First-principles data

Ge2As2Te5 (P-3m1) | HSE06 hybrid DFT | calculated electronic band gap: 0.54 eV
KLiNb2S6 (R3, #146), biaxially strained by +2% in the (10-10) plane | DFT (PBEsol) | calculated electronic band gap: 1.06 eV
perovskite-type Mn4C, uniaxial ε_[001] = +3.6%, ε⊥ = 0 | DFT (PBEsol) (remark: doubtful) | calculated electronic band gap: 0.00 eV
Y3MnAl3Si2 (P-62m, #189) | optPBE-vdW | calculated electronic band gap: 0.00 eV
PbHg4S3Se2 (C2/m) | DFT (PBEsol) | calculated electronic band gap: 0.00 eV
W5Co (Cmmm, #65), uniaxial ε_[100] = -2.25%, ε⊥ = 0 | HSE06 hybrid DFT | calculated electronic band gap: 0.00 eV
SrHfSb2O8 (P-3m1, #164) | HSE06 hybrid DFT | calculated electronic band gap: 4.07 eV
C22H4F8O2 (P-1, #2) | HSE06+D3(BJ) | calculated electronic band gap: 2.76 eV
hexagonal lithium peroxide (P63/mmc, #194) | HSE06 hybrid DFT | calculated electronic band gap: 4.61 eV; vs expt.: optical gap 3.0 eV (powder, 295 K, UV/Vis diffuse reflectance)
Mg7Ga (P-6m2, #187), keeping the Mg7Sn lattice | HSE06 hybrid DFT | calculated electronic band gap: 0.00 eV
MnNi (P4/mmm, #123), keeping the MnPd lattice | DFT-LDA | calculated electronic band gap: 0.00 eV; vs expt.: unstrained MnNi (L1_0, P4/mmm): band gap 0 eV (a metal, no gap)
In4AlPBi4 (Imm2), on the lattice of In4AlPSb4 | HSE06 hybrid DFT | calculated electronic band gap: 0.00 eV
Zr3Ru3Si2Ge (P-62m, #189), P-62m ordering, 42% unlike pairs | HSE03 | calculated electronic band gap: 0.00 eV
Ca2LaPt2PdPb3 (Amm2) | HSE06 hybrid DFT | calculated electronic band gap: 0.00 eV
Mg2NiO4 (Imma, #74) | N12-SX | calculated electronic band gap: 2.23 eV
In5Ga3Te4Se4 (P3m1, #156), biaxially strained by -1.5% in the (0001) plane | DFT-LDA (remark: doubtful: the gap is so narrow that the bands may be crossed or inverted) | calculated electronic band gap: 0.12 eV
magnesium acetylide (P42/mnm, #136) | r²SCANh | calculated electronic band gap: 3.65 eV
SnGe2SiO8 (Cmmm, #65), uniaxial strain ∥ [010]: -1.6% | HSE06@PBE | calculated electronic band gap: 3.85 eV
InGaSbAs (Pmm2, #25) | sX-LDA | calculated electronic band gap: 0.00 eV
CrBi3Se6S2 (C2/m, #12), keeping the CrSb3Se6S2 lattice | HSE06 hybrid DFT | calculated electronic band gap: 0.00 eV
Cs5AuO2Te (P4/mmm, #123), uniaxial strain ∥ [001]: -0.75% | ωB97X | calculated electronic band gap: 6.22 eV
CrRhNi2 (F222), +1.2% biaxial strain in the (001) plane | LAK | calculated electronic band gap: 0.00 eV
Ta3Rh (Cmcm, #63) | HSE06 hybrid DFT | calculated electronic band gap: 0.00 eV; vs expt.: Ta3Rh (A15, Pm-3n): band gap 0 eV (a metal, no gap)
B19 VPt (Pmma, #51), P = 10 GPa | PBEsol+DMFT | calculated electronic band gap: 0.00 eV